{"formula": "TaScO4", "sg": "P-4m2, #115", "xc": "DFT (r2SCAN)", "remark": "doubtful: it includes the strain energy of another functional's geometry", "formation energy from the elements [eV atom⁻¹]": -3.36}
{"formula": "4H-ZnS", "sg": "P63mc", "xc": "DFT-PBE", "remark": "doubtful: it includes the strain energy of another functional's geometry", "formation energy from the elements [eV atom⁻¹]": -0.79, "lab value": "ZnS (F-43m): formation enthalpy = -205.98 kJ/mol, or -1.0674 eV/atom (298 K, more stable of two crystalline forms)"}
{"formula": "ordered In0.75Al0.25As", "sg": "Cm, #8", "case": "Cm-type order, 46% pairs of dissimilar atoms", "xc": "DFT (LDA)", "formation energy from the elements [eV atom⁻¹]": -0.26}
{"formula": "ordered Ni2Ge0.5Si0.5", "sg": "P-6m2, #187", "xc": "DFT-PBEsol", "formation energy from the elements [eV atom⁻¹]": -0.45}
{"formula": "RuCdSrO4", "sg": "I4mm, #107", "xc": "DFT-PBEsol", "formation energy from the elements [eV atom⁻¹]": -1.50}
{"formula": "PbSi3C2Ge2", "sg": "Cm, #8", "xc": "DFT-PBE", "remark": "doubtful: it includes the strain energy of another functional's geometry", "formation energy from the elements [eV atom⁻¹]": 0.35}
{"formula": "rock-salt GaN", "sg": "Fm-3m", "xc": "DFT (LDA)", "formation energy from the elements [eV atom⁻¹]": -0.36, "lab value": "GaN (P63mc): formation enthalpy = -100 kJ/mol"}
{"formula": "ordered ScIn0.5Ga0.5Se3", "sg": "P-3m1, #164", "xc": "SevenNet-l3i5 (machine-learned potential)", "formation energy from the elements [eV atom⁻¹]": -0.88}
{"formula": "Cs2SiF6", "sg": "Fm-3m, #225", "xc": "DFT-PBE", "formation energy from the elements [eV atom⁻¹]": -3.16, "lab value": "formation enthalpy = -2801 kJ/mol (298 K)"}
{"formula": "TiNiGe2Si2", "sg": "C2", "xc": "DFT-PBEsol", "formation energy from the elements [eV atom⁻¹]": -0.19}
{"formula": "Ba2Si3C", "sg": "R32, #155", "xc": "rSCAN", "remark": "doubtful: it includes the strain energy of another functional's geometry", "formation energy from the elements [eV atom⁻¹]": -0.03}
{"formula": "In2AlN3", "sg": "P-3m1", "xc": "PET-OMAD-S (machine-learned potential)", "formation energy from the elements [eV atom⁻¹]": -0.24}